At the r2SCAN+U level, VTi2O6 (Pnnm) shows a mean atomic volume of 10.8 Å³ per atom.
At the r2SCAN+U level, CoZnLa2O6 (R-3) shows a mean atomic volume of 11.6 Å³ per atom.
At the r2SCAN+rVV10 level, tungsten ditelluride (P-6m2) shows a mean atomic volume of 26.6 Å³ per atom.
At the r2SCAN+U level, SrMnTeO6 (P312) shows a mean atomic volume of 13.5 Å³ per atom.
According to r2SCAN, CuCa2F8 (C2/m) has a mean atomic volume of 12.9 Å³ per atom.
At the r2SCAN level, NbSr3LiO6 (R-3c) shows a mean atomic volume of 14.1 Å³ per atom.
According to r2SCAN+rVV10, LiNH3I (Cmc2_1) has a mean atomic volume of 15.8 Å³ per atom.
At the r2SCAN+rVV10 level, ordered Rb0.5Li0.5NH2 (Pnma) shows a mean atomic volume of 10.2 Å³ per atom.
At the r2SCAN+U level, sodium hexachlorotitanate(III) (P2_1/c) shows a mean atomic volume of 23.0 Å³ per atom.
At the r2SCAN+U level, V9O17 (P-1) shows a mean atomic volume of 10.0 Å³ per atom. Measurements on V9O17 (P-1) find a volume of 9.96 Å³/atom (diffraction).
At the r2SCAN level, CaGeWO6 (P-31c) shows a mean atomic volume of 12.3 Å³ per atom.
According to r2SCAN, barium nonahydridorhenate (P6_3/mmc) has a mean atomic volume of 10.3 Å³ per atom.
According to r2SCAN+U+rVV10, Cr2In2F7 (Cmmm) has a mean atomic volume of 13.7 Å³ per atom.
According to r2SCAN, L12 Pt3V has a mean atomic volume of 14.8 Å³ per atom. When it is measured, the volume is 14.59 Å³/atom (diffraction).
According to r2SCAN+rVV10, Hg3Te2Cl2 (I2_13) has a mean atomic volume of 28.8 Å³ per atom. When Hg3Te2Cl2 (I213) is measured, the volume is 29.01 Å³/atom (diffraction).
At the r2SCAN+U level, GeV3O9 (Cc) shows a mean atomic volume of 14.6 Å³ per atom.